Simulation summary

compound & symmetry & system & expt. & theory & remark & vacuum work function [eV] \\
\hline
tantalum diarsenide(001) & I4/mmm & 8.5 Å thick layer & - & HSE06 & - & 4.90 \\
La$_{5}$NiTe$_{2}$(010) & Pbam & 12.5 Å thick layer & - & HSEsol & - & 2.83 \\
Bi$_{2}$AsS(11-20) & R-3m & 4.0 Å thick layer & - & r2SCAN & - & 4.14 \\
CaScZnGa & - & (110) slab, approximately 7 Å thick & - & HSE06 & - & 3.61 \\
TiV3C2P2 & P3m1 & (11-20) surface, 6.1 Å film & - & r2SCAN & - & 4.46 \\
PtNiGa(110) & C2/m & 10.2 Å thick layer & - & HSE06 & - & 4.85 \\
CoPt$_{2}$Ni$_{4}$(11-20) & R3m & 5.2 Å thick layer & - & r2SCAN & - & 4.66 \\
Rb2ZnGe & Cmcm & (010) surface, 19.6 Å film & - & HSE03 & - & 2.71 \\
Pd$_{2}$Au$_{2}$Bi & - & (100) slab, ~14 Å thick, indexed on the ordered crystal's axes, outermost Au replaced by Pt & - & LDA & doubtful: the cells may differ in a second way, such as a distortion that only some of them made, so their differences needn't come from the stated change & 4.85 \\
ZnMoN2 & P63/mmc & (11-20) surface, 4.3 Å film & - & PBEsol & - & 4.12 \\
Ti$_{5}$Rh$_{4}$Pt(110) & P4/mmm & 4.1 Å thick layer & - & HSEsol & - & 4.26 \\
Ba$_{2}$CuO$_{4}$(001) & I4/mmm & 19.1 Å thick layer & - & WC & - & 3.00 \\
monoclinic vanadium ditelluride & - & 2D slab, 1 ML & VTe2 (P-3m1): work function = 4.7 eV (film, 1 layer, (001) face, 300 K, synchrotron photoemission) & rVV10 & - & 4.78 \\
HfRh$_{6}$Al$_{5}$(010) & Cmmm & 18.9 Å thick layer & - & r2SCAN+SOC & - & 4.96 \\
zirconium monotelluride & P4/nmm & 2D slab, 2-layer slab & - & vdW-DF3-opt2 & - & 3.84 \\
Y2CuGa & Fm-3m & (110) surface, 4.9 Å film & - & PBEsol & doubtful & 3.47 \\
Pd4Ag3Ga & I4/mmm & (100) surface, 4.2 Å film & - & PBEsol & - & 4.84 \\
ordered W$_{0.5}$Mo$_{0.5}$S$_{1.5}$Se$_{0.5}$ & - & Br substituting for Se in a sheet, 1 out of 6 & - & HSE06 & doubtful & 4.01 \\
TiTa$_{2}$Ge$_{6}$(001) & C222 & 20.2 Å thick layer & - & PBEsol & - & 4.32 \\
Zr2CrZn & P4/mmm & (110) surface, 11.5 Å film & - & r2SCAN+rVV10 & - & 4.26 \\
Pd$_{4}$CuSn(010) & C2/m & 12.9 Å thick layer & - & SOGGA & - & 4.55 \\
TaFeSi(100) & Pnma & 9.2 Å thick layer & - & r2SCAN & - & 4.80 \\
CePdP(11-20) & P6$_{3}$/mmc & 6.2 Å thick layer & - & PBEsol & - & 3.49 \\
NiCu$_{6}$(001) & C2/m & 22.5 Å thick layer & - & r2SCAN & - & 4.52 \\